Computed values

Au7Al3 (C2/m), in the Pd7Al3 lattice | r²SCAN | density of states within about 0.2 eV of the Fermi level 0.217 states/eV per atom
Mn4Ru8SbAs3 (Pm-3m) | PBEsol+SOC | density of states within about 0.4 eV of the Fermi level 0.611 states/eV per atom | largest spin moment on one atom 3.390 μB | largest orbital moment on one atom, in size 0.040 μB
Cu4MnTe4 (I-42m) | LDA (remark: doubtful: it includes the strain energy of another functional's geometry) | formation energy 0.18 eV per atom
Ca2FeO3Br (P4/nmm) | optB86b-vdW (remark: not the ground state) | calculated band gap 0.00 eV
PtAuBi2 (P-3m1) | rMS-RPBEl | volume 24.2 Å³ per atom
La2Pt4InSi3 (P-4m2), (001)-plane biaxial strain: -1% | PBEsol | volume 18.8 Å³ per atom
FeGa (Pm-3m) | PET-OMat-S (machine-learned potential) | volume 12.1 Å³ per atom; vs experiment: FeGa (R-3m): volume = 13.33 Å³/atom (diffraction)
Cs2HgSe2 (C2/m), (001)-plane biaxial strain: +1.2% | PBEsol | volume 42.7 Å³ per atom; vs experiment: unstrained Cs2HgSe2 (Pbam): volume = 39.83 Å³/atom (100 K, diffraction)
Mg9Te2SeC9 (P-62m) | r²SCAN | density 3.439 g/cm³ | mean distance to the nearest neighbour 1.979 Å | lattice constant a 6.491 Å | lattice constant c 8.746 Å | mean distance from the Mg site to its first shell of neighbours 2.553 Å
C6H3F3 (C2/c) | rVV10 | volume 10.7 Å³ per atom; vs experiment: volume = 11.65 Å³/atom (233 K, diffraction)
LiNbO2 (P6_3/mmc), -3.6% uniaxial deformation along [11-20] | HSE06 | calculated band gap 2.23 eV
Y4IrO3 (Cmmm) | PBEsol | volume 16.1 Å³ per atom
GaBN2 (P-6m2), at a pressure of 2 GPa | HSE06+D3 (remark: doubtful) | hole mass (harmonic mean over directions) 0.526 m_e
ScSi2 (Fm-3m) | PET-OMat-S (machine-learned potential) | formation energy 0.08 eV per atom
TiVCr2N4 (Pmm2) | HSE06 (remark: doubtful) | largest spin moment on one atom 2.652 μB
CaAuP (P-6m2) | PET-OMat-S (machine-learned potential) | volume 21.2 Å³ per atom; vs experiment: CaAuP (P63/mmc): volume = 20.47 Å³/atom (diffraction)
Ti2Nb2CrN5 (R-3m), R-3m-ordered, unlike-pair fraction 43% | PBEsol | density of states within about 0.4 eV of the Fermi level 0.435 states/eV per atom | spin polarisation near the Fermi level -0.69 % | largest spin moment on one atom 2.065 μB | energy relative to the R-3m order with 29% unlike pairs -3.213 meV/atom
SnHfS3Te (P3m1), in the SnPtS3Te lattice | r2SCAN+rVV10 | mean distance to the nearest neighbour 2.604 Å | mean distance from the Hf site to its 6 nearest neighbours 2.544 Å
MgHgPt3Si (R3m) | r²SCAN | density 14.10 g/cm³ | mean distance to the nearest neighbour 2.568 Å | lattice constant a 5.501 Å | lattice constant c 11.30 Å | mean distance from the Hg site to its 16 nearest neighbours 3.093 Å
C26H16Te2 (P2/c) | rVV10 | electron effective mass 5.18 electron masses
MnFe4Al3 (P4/mmm), +2% uniaxial deformation along [001], cell otherwise fixed | HSE06 | density of states within about 0.2 eV of the Fermi level 0.300 states/eV per atom | spin polarisation near the Fermi level -34.81 % | largest spin moment on one atom 4.021 μB | energy relative to the unstrained cell 87.67 meV/atom | uniaxial stress, positive in tension -2.604 GPa
FeRuPt4Ni4 (P4mm) | MACE-MPA-0 (machine-learned potential) | volume 13.4 Å³ per atom
Cs3MoO3H3 (R3) | GLLB-SC | calculated band gap 5.20 eV
Hf3Ni (Cmcm) | PBEsol | lowest optical phonon at the zone centre (negative if imaginary) 53.04 cm⁻¹
Li4Cl2IBr (I-4) | PET-OMAD-S+D3(BJ) (machine-learned potential) | elastic constant C44 9.65 GPa | Poisson's ratio (Hill average) 0.382 | longitudinal speed of sound in a polycrystal 3.394 km/s | transverse speed of sound in a polycrystal 1.483 km/s | elastic Debye temperature 176.7 K
Ba2ZnAl (Imm2) | r²SCAN (remark: doubtful) | density of states within about 0.2 eV of the Fermi level 0.715 states/eV per atom
W2AgTe4 (P3m1) | LAK (remark: doubtful: it includes the strain energy of another functional's geometry) | formation energy 0.20 eV per atom
ZrSeTe (P1) | PET-MAD-S 1.6 (machine-learned potential) (remark: doubtful: it includes the strain energy of another functional's geometry) | formation energy -1.32 eV per atom
Ti2MoCo6Ni3 (R3m) | SevenNet-l3i5 (machine-learned potential) | formation energy -0.27 eV per atom
Fe2Co5Ni (I4/mmm), -2% uniaxial deformation along [001] | PBEsol | lattice constant a 4.968 Å | lattice constant c 6.822 Å | density 9.172 g/cm³ | mean distance to the nearest neighbour 2.448 Å | shortest distance from Fe to its first shell of neighbours 2.448 Å | longest distance from Fe to its first shell of neighbours 2.484 Å
CoNi3GeSi3 (Pm) | PET-OMat-S (machine-learned potential) | shear modulus (Hill average) 68.34 GPa | Young's modulus (Hill average) 180.1 GPa | Poisson's ratio (Hill average) 0.318 | longitudinal speed of sound in a polycrystal 6.240 km/s | transverse speed of sound in a polycrystal 3.226 km/s | elastic Debye temperature 464.7 K
zeta′-Au5Sn, (0001)-plane biaxial strain: +1.5% | PBEsol | volume 18.1 Å³ per atom; vs experiment: unstrained Au5Sn (R32): volume = 17.88 Å³/atom (diffraction)